1. Cu₂GeSSe₂ in No. 36: r²SCAN formation energy -0.32 eV/atom
2. rock-salt ZnO, +1.5% [001] uniaxial strain: r²SCAN (remark: doubtful: two programs disagree under PBEsol) mean lattice thermal conductivity at 300 K 9.944 W/(m K), lattice thermal conductivity across the c axis at 300 K 10.71 W/(m K), lattice thermal conductivity along the c axis at 300 K 8.415 W/(m K), mean lattice thermal conductivity at 300 K with a single isotope of each element 10.08 W/(m K) [measured: unstrained ZnO (P63mc): thermal conductivity 54 W/(m K) (300 K, handbook value), thermal conductivity 55 W/(m K) (along c, 295 K, time-domain thermoreflectance); unstrained ZnO (wurtzite, P63mc): thermal conductivity 60 W/(m K) (in the basal plane)]
3. GaAl₃As₃Sb in No. 156, (0001) plane strained biaxially by -1.2%: GGA-PBEsol computed smallest direct gap 0.163 eV
4. InAl2P2As in P3m1, +3% biaxial strain in the (10-10) plane: PET-MAD-S 1.6 (machine-learned potential) mean lattice thermal conductivity at 300 K 22.51 W/(m K), lattice thermal conductivity across the c axis at 300 K 28.01 W/(m K), lattice thermal conductivity along the c axis at 300 K 11.51 W/(m K), mean lattice thermal conductivity at 300 K with a single isotope of each element 22.53 W/(m K)
5. Ru2Ni2Co in Immm: r²SCAN density of states within about 0.2 eV of the Fermi level 1.174 states/eV per atom, spin polarisation near the Fermi level 9.04 %, largest spin moment on one atom 1.565 μB
6. HfZrPtSe₆ in No. 156, (0001) plane strained biaxially by +1%: r2SCAN+rVV10 volume 24.4 Å³/atom
7. In₂Al₂GaN₄As in No. 44: LDA formation energy -0.66 eV/atom
8. Hf₃V₂CN₄ in No. 156: r²SCAN (remark: doubtful: it includes the strain energy of another functional's geometry) formation energy -1.07 eV/atom
9. HfGeO4 in Cmmm, +1% biaxial strain in the (001) plane: GGA-PBEsol volume 11.1 Å³/atom [measured: unstrained HfGeO4 (I41/a): volume 10.34 Å³/atom (diffraction)]
10. V₆IrNi in No. 200: GGA-PBEsol formation energy -0.33 eV/atom
11. MoB₃ in No. 166: r²SCAN bulk modulus 279 GPa
12. NiAu₄In in No. 123: HSE lowest optical phonon at the zone centre (negative if imaginary) 41.56 cm⁻¹
13. alpha-Si₃N₄ in No. 159, biaxially strained by +4.5% in the (112̄0) plane, cell otherwise fixed: HSE computed smallest direct gap 5.724 eV [measured: unstrained Si3N4 (P31c): optical gap 5.6 eV (powder, diffuse reflectance edge)]
14. RbZnAlBr₆ in No. 149: r2SCAN+D3(BJ)+SOC formation energy -1.50 eV/atom
15. LiSbSe2 in R-3m: r²SCAN density 5.155 g/cm³, mean distance to the nearest neighbour 2.832 Å, lattice constant a 4.036 Å, lattice constant c 19.64 Å, mean distance from the Li site to its 6 nearest neighbours 2.816 Å
16. Ca₂TlIO₆ in No. 146: HSE computed band gap 3.70 eV
17. LuNbGe4 in Amm2: GGA-PBEsol (remark: doubtful: it relaxed to a cell whose proportions differ from the given one's by over 8%) lowest optical phonon at the zone centre (negative if imaginary) 87.95 cm⁻¹
18. LaTa2Ir2 in I4/mmm: GGA-PBEsol lowest optical phonon at the zone centre (negative if imaginary) 99.22 cm⁻¹, resistivity from phonons at 300 K (in the basal plane) 13.41 μΩ cm, resistivity from phonons at 300 K (along c) 25.85 μΩ cm, electron-phonon coupling constant λ 0.300, electrons' mean free path at 300 K 8.475 nm
19. Be₂CdZn₂S₅ in No. 160, (112̄0) plane strained biaxially by +2%: HSE computed smallest direct gap 2.952 eV, energy relative to the unstrained cell 6.991 meV/atom, mean in-plane stress, positive in tension 2.947 GPa
20. La₃YO₆ in No. 156: r²SCAN lowest optical phonon at the zone centre (negative if imaginary) 65.19 cm⁻¹, mean lattice thermal conductivity at 300 K 2.621 W/(m K), lattice thermal conductivity across the c axis at 300 K 2.711 W/(m K), lattice thermal conductivity along the c axis at 300 K 2.440 W/(m K), mean lattice thermal conductivity at 300 K with a single isotope of each element 2.621 W/(m K)
21. Sn₃Ge₃S₂Se₂Te₂ in No. 8: MACE-MPA-0 (machine-learned potential) bulk modulus 27 GPa
22. B₄N₂PAs in No. 160: PET-MAD-S 1.6 (machine-learned potential) (remark: without LO-TO splitting) highest zone-center phonon 1116 cm-1
23. Pb₂CaMoO₆ in No. 12, lattice parameters set to Ba₂CaMoO₆ values: HSE (remark: without LO-TO splitting) highest zone-center phonon 765 cm-1
24. Ru₂Rh in No. 194: OFR2 density of states within about 0.2 eV of the Fermi level 0.981 states/eV per atom